DFT results

hexagonal close-packed Ru(0001) slab, d_slab = 4.3 Å by GGA-PBEsol → electron work function 5.12 eV; vs measured: work function 5.52 eV (single crystal, (0001) face, photoemission)
ZrO2 (space group Pca21), (100) surface, 5.3 Å film by r2SCAN0 → IP 9.05 eV
TiVO4 (space group P-421m), neutral O vacancy (next to 2 Ti and 1 V), 24-atom cell, from the pure elements by r2SCAN meta-GGA (remark: doubtful: it includes the strain energy of another functional's geometry) → formation enthalpy 3.73 eV
CaAg (space group Cmcm) by PET-OMat-S (machine-learned potential) → volume per atom 27.4 Å3/atom; vs measured: volume 27.22 Å³/atom (diffraction)
BiSbS3 (space group P21/m), 2D slab, thickness 1 layer by optB88-vdW → theoretical band gap 0.91 eV
Gd3Sc4InO12 (space group P3m1) by GGA-PBE → density 6.301 g cm⁻³, average nearest-neighbor distance 2.209 angstrom, a 3.546 angstrom, lattice parameter c 23.19 angstrom, Gd–neighbour distance averaged over the 7 closest atoms 2.382 angstrom, In–neighbour distance averaged over the 7 closest atoms 2.334 angstrom
Cu2InAlO4 (space group P-3m1) by GGA-PBEsol (remark: doubtful) → hole effective mass (harmonic mean over directions) 3.211 m_e
Hg2ZnTe3 (space group C2), Ag_{Hg} center, 1 in every 8 substituted by GGA-PBEsol → ΔE_sub 0.43 eV
Ge2Si5C (space group I-4) by r2SCAN meta-GGA → a 5.224 angstrom, lattice parameter c 10.32 angstrom
Ni3Al4(001) slab (space group C2/m), d_slab = 4.5 Å by AM05 → electron work function 4.15 eV
L12 Fe3Pt(111) slab, d_slab = 8.5 Å by GGA-PBE (remark: doubtful) → spin polarization around the Fermi energy -68.25 %
TiRhCoAl (space group P4mm) by GGA-PBEsol → a 2.996 angstrom, lattice parameter c 5.767 angstrom, density 7.593 g cm⁻³, average nearest-neighbor distance 2.532 angstrom, shortest nearest-neighbor distance 2.499 angstrom
ordered In0.5Al0.5N(10-10) slab (space group R-3m), d_slab = 5.4 Å by rev-vdW-DF2 (remark: doubtful) → electron work function 4.48 eV
TaWN2 (space group P3m1) by GGA-PBEsol (remark: doubtful: it includes the strain energy of another functional's geometry) → E_f -0.70 eV per atom
gamma-GaSe (space group R3m), neutral Ga_{Se} center (site 1 of 2), 28-atom supercell at +2% (0001) epitaxial strain by r2SCAN+rVV10 → total magnetic moment per cell 1 μ_B, max. atomic spin moment m_s 0.091 μ_B
KNaTaNbO6 (space group Pmm2) by MACE-MPA-0 (machine-learned potential) → maximum zone-centre vibrational frequency of the computational cell 862.0 cm-1
MnFeGe2 (space group P21) by GGA-PBEsol → volume per atom 12.6 Å3/atom
Sb2Se3 (space group Pnma), sheet, 1 layer by PBE+D3(BJ) → cleavage energy E_cl 0.55 J/m^2
CoNiB (space group Fmmm) by GGA-PBEsol (remark: doubtful: the average over energy may be far from the value at the Fermi level itself, and can even change the other way) → electronic density of states near the Fermi level (within about 0.4 eV) 0.878 states/eV per atom, spin polarization around the Fermi energy -17.01 %
Zn3SSeTe (space group P3m1), neutral S vacancy, under +0.75% of biaxial strain in the (0001) plane (on the ordered crystal's own axes), 24-atom cell by GGA-PBE → avg. 1NN radial relaxation around the defect (+ outward, − inward) -0.005 angstrom, largest displacement of a host atom 0.737 angstrom
ScAuGe(11-20) slab (space group P63mc), d_slab = 4.4 Å by r2SCAN meta-GGA → electron work function 4.29 eV
CdMgTe2 (space group P3m1) by GGA-PBE → E_f -0.66 eV per atom
delafossite AgRhO2 by GGA-PBE → a 3.107 angstrom, lattice parameter c 18.84 angstrom, density 7.678 g cm⁻³, average nearest-neighbor distance 2.076 angstrom, shortest nearest-neighbor distance 2.057 angstrom; vs measured: a = 3.069, c = 18.591 Å (powder X-ray diffraction)
BaSi2 (space group P6/mmm), (11-20) surface, 12.3 Å film by r2SCAN+SOC → electron work function 3.01 eV